DFT results

formula; symmetry; case; functional; remark; result; experimental value
LuWN3; C2/c; -; optPBE-vdW; -; hole conductivity effective mass (directional harmonic mean) 0.904 m0; -
Ga2CuTi6; P-62m, #189; Vac_Ga[0] defect, 27-atom cell, from the pure elements; r2SCAN+D3(BJ)-ATM; -; formation energy E_f 3.15 eV; -
ZrTi2SnS8; P3m1; neutral Ti vacancy (site 2 of 2), 36-atom cell; r2SCAN+D3(BJ); doubtful: the cells may differ in a second way, such as a distortion that only some of them made, so their differences needn't come from the stated change; maximum host-atom displacement 1.140 Å; -
Sn2InCu; P4/mmm, #123; Vac_In[0] defect, 32-atom cell, from the pure elements; HSE06; doubtful: it includes the strain energy of another functional's geometry; formation energy E_f 0.12 eV; -
V2GaC; P63/mmc; Li substituting for Ga, 1 in 8; HSEsol+SOC; -; near-Fermi-level density of states (DOS, window half-width ≈ 0.4 eV) 0.405 states/eV per atom; -
In4AsSb3; C2/m; (010) surface, 10.4 Å film; BEEF-vdW; -; near-Fermi-level density of states (DOS, window half-width ≈ 0.2 eV) 0.477 states/eV per atom; -
B4P3As; P3m1; (11-20) surface, 6.5 Å film; optPBE-vdW; -; ionisation energy 5.77 eV; -
forsterite (Mg2SiO4); Pnma; -; r2SCAN; -; mean atomic volume 10.3 Å3/atom; volume 10.34 Å³/atom (diffraction)
Al6Au3Co; P3m1, #156; -; PBEsol+DMFT; -; "maximum long-time d-shell magnetic moment in the paramagnetic phase 0.074 μ_B; largest instantaneous d-electron local moment 1.300 μ_B"; -
ScPt5As; P4/mmm; -; PBEsol; -; theoretical bandgap 0.00 eV; -
CoCa2TeO6; P2_1/c, #14; Ca_Co[0] defect, 40-atom cell, from the pure elements; r2SCAN+rVV10; -; formation energy E_f -4.15 eV; -
La2SeS3; Imm2; -; HSE06; -; "D_calc 4.632 g/cm³; ⟨dNN⟩ 2.619 Å; lattice constant a 4.267 Å; lattice constant b 13.64 Å; unit cell dimension c 5.578 Å; mean shortest distance from Se to any other atom 2.239 Å"; -
Ca3Ga2O6; I4/mmm; (101) surface, 3.7 Å film; HSE12; -; theoretical bandgap 4.17 eV; -
Ta3SiGe4; P-43m, #215; -; vdW-DF; -; "near-Fermi-level density of states (DOS, window half-width ≈ 0.4 eV) 0.854 states/eV per atom; frequency of the highest optical mode at Γ in the computed cell 268.8 1/cm"; -
Mo4W2Nb3; P-3m1, #164; -; r2SCAN; doubtful; near-Fermi-level density of states (DOS, window half-width ≈ 0.2 eV) 0.508 states/eV per atom; -
AlCu7; Fm-3m, #225; -; r2SCAN; -; near-Fermi-level density of states (DOS, window half-width ≈ 0.4 eV) 0.279 states/eV per atom; -
Mo2C; R-3m; (11-20) surface, 10.4 Å film; PBEsol; -; near-Fermi-level density of states (DOS, window half-width ≈ 0.2 eV) 0.855 states/eV per atom; -
KBa2BiO5; Immm; (100) surface, 8.6 Å film; HISS+SOC; -; theoretical bandgap 3.45 eV; -
(010)-oriented GaCuAu4 surface; Cmmm, #65; 10.9 Å film; r2SCAN; -; near-Fermi-level density of states (DOS, window half-width ≈ 0.2 eV) 0.310 states/eV per atom; -
(11-20)-oriented Ga2Au2HfLa surface; P-6m2, #187; 8.9 Å film; SG4; doubtful: it includes the strain energy of another functional's geometry; specific surface energy 1.62 J/m2; -
Heusler InPd2Er; -; -; PBEsol; -; lattice constant a 6.676 Å; a = 6.68 Å (diffraction)
Sn2AuCo3; -; thin (10-10)-oriented layer, about 11 Å thick (on the ordered crystal's own axes); mBEEF; -; magnetization M 0.69 μ_B/atom; -
Sn2Ge3Si7; Cm; Al substituting for Ge (next to 2 Ge and 2 Si), 1 in 9; HSE06; -; "theoretical widest gap in the density of states around EF 0.678 eV; theoretical energy gap between occupied and unoccupied states 0.000 eV"; -
Pb4SSe2Te; P4/mmm, #123; -; PBEsol; -; theoretical energy gap between occupied and unoccupied states 0.000 eV; -
(110)-oriented VZr2N2 surface; C2/m, #12; 12.3 Å film; r2SCAN; -; "⟨dNN⟩ 2.046 Å; film thickness (nucleus to nucleus) 11.82 Å; shortest nearest-neighbor distance 1.881 Å"; -
SbSeO; C2, #5; -; rVV10; -; enthalpy of formation -0.78 eV per atom; -
Cs2MgSi; Cmcm; -; BEEF-vdW; -; compression modulus 11 GPa; -
(001)-oriented GaMg8 surface; I4/mmm, #139; 8.8 Å film; r2SCAN+D3(BJ); -; specific surface energy 0.94 J/m2; -
In3La10Sb3; P-62m, #189; Vac_In[0] defect, 32-atom cell; PBEsol; -; near-Fermi-level density of states (DOS, window half-width ≈ 0.4 eV) 1.185 states/eV per atom; -
(100)-oriented GaIr2Ca2 surface; Immm, #71; 6.0 Å film; TM; doubtful: it includes the strain energy of another functional's geometry; specific surface energy 1.50 J/m2; -
WC-type hafnium monosulfide; -; P_S defect, 1 in 18; PBEsol; -; substitution energy 0.60 eV; -
SnGeBi4Se8; Cm, #8; atomically thin sheet, 2 layers; LDA; -; cleavage energy Ecl 0.34 J/m2; -